Calculated properties

With LDA, we obtain for α-SnS (space group Pnma) (remark: doubtful: it relaxed to a cell whose proportions differ from the given one's by over 8%; without LO-TO splitting) a highest Γ-point phonon frequency of 274 cm^-1.
Calculations on monoclinic InSbSeTe₂ (space group C2/m) with LDA yield an average volume per atom of 28.9 Å3/atom.
Calculations on A15 V₃Ir (+3% uniaxial strain along [001], other dimensions held) with PBEsol yield a DOS near E_F (about ±0.2 eV) of 0.683 states/eV per atom, an energy relative to the unstrained structure of 16.78 meV/atom and a uniaxial normal stress (compression negative) of 13.00 GPa.
With PBEsol, we obtain for Ga5N3As2 (space group R3m) (at 2.5 GPa) a min. optical phonon freq. at Γ (imag. as negative) of 39.58 cm^-1.
With r2SCAN, we obtain for cubic HfAuCu₄ (space group F-43m) (remark: without LO-TO splitting) a highest Γ-point phonon frequency of 339 cm^-1.
With GFN1-xTB (tight binding), we obtain for Si3CGe2 (space group I-4m2) (-3.6% uniaxial strain along [110], other dimensions held) a min. optical phonon freq. at Γ (imag. as negative) of 77.42 cm^-1.
With r2SCAN+SOC, we obtain for cubic TiAu₂Cd (space group Fm-3m) a calculated E_g of 0.00 eV.
With HSE06, we obtain for orthorhombic W₃VC₄ (space group Amm2) a calculated E_g of 0.00 eV.
Calculations on monoclinic Mg₅NbO₆ (space group C2/m) with r2SCAN (remark: doubtful: a missing or small moment may come from starting with too little spin, or none; without LO-TO splitting) yield a highest Γ-point phonon frequency of 598 cm^-1.
With r2SCAN, we obtain for tetragonal Ta₃TiMo₂ (space group P4/mmm) a calculated E_g of 0.00 eV.
With HSE12s, we obtain for rhombohedral LaLuFe₂O₆ (space group R32) a calculated E_g of 3.15 eV.
Calculations on Zn2GaAl2 (space group P-3m1) with r2SCAN yield an average volume per atom of 17.4 Å3/atom.
Calculations on HfNH (space group F-43m) with HSE06 yield a min. optical phonon freq. at Γ (imag. as negative) of 396.1 cm^-1.
With DD-RSH-CAM+SOC, we obtain for CaLaAsS (space group R3m) a calculated E_g of 1.20 eV.
Calculations on orthorhombic CaSn₂Te₃ (space group Immm) with r2SCAN yield an average volume per atom of 32.7 Å3/atom.
Calculations on orthorhombic Ba₂In₂O₅ (+2.4% uniaxial strain along [100], other dimensions held) with r2SCAN (remark: without LO-TO splitting) yield a highest Γ-point phonon frequency of 634 cm^-1.
Calculations on LuScSe2 (space group R-3m) with PBEsol yield a C13 of 80.21 GPa, a C33 of 114.0 GPa, a C44 of 74.41 GPa, a polarization-averaged intraband plasma energy of 5.979 eV, a free-carrier plasma energy in the ab plane of 6.069 eV and a Drude plasma energy ħω_p along the c axis of 5.794 eV.
Calculations on tetragonal Ca₄GeP (space group P4/mmm) with r2SCAN yield a DOS near E_F (about ±0.4 eV) of 0.359 states/eV per atom.
Experimentally, unstrained SiC (3-layer polytype, F-43m) has a highest zone-centre phonon of 795 cm⁻¹ (Raman). With PET-OMat-S (machine-learned potential), we obtain for monoclinic SiC (space group C2/m) (-2.4% uniaxial strain along [100]) (remark: without LO-TO splitting) a highest Γ-point phonon frequency of 987 cm^-1.
With HSE06, we obtain for orthorhombic In₄NSb₂As (space group Pmm2) a K_0 of 57 GPa.
With SCAN+rVV10, we obtain for orthorhombic RbPSe₃ (space group Immm) (on the lattice of RbPS3) a calculated smallest direct gap of 0.814 eV.
Experiment gives Mg0.5Zn0.5O (alloy) a band gap of 4.5 eV (film, metastable solid solution). With HSE06, we obtain for rhombohedral ordered Mg₀.₅Zn₀.₅O (space group R3m) (at 5 GPa) a calculated E_g of 3.50 eV.
With HSEsol, we obtain for trigonal YScCu₂Ga₂ (space group P-3m1) (at 6 GPa) an average volume per atom of 16.6 Å3/atom.
Calculations on rhombohedral In₂Ga₂AlN₅ (space group R3m) with PET-OMat-S (machine-learned potential) yield a formation enthalpy of -0.39 eV atom⁻¹.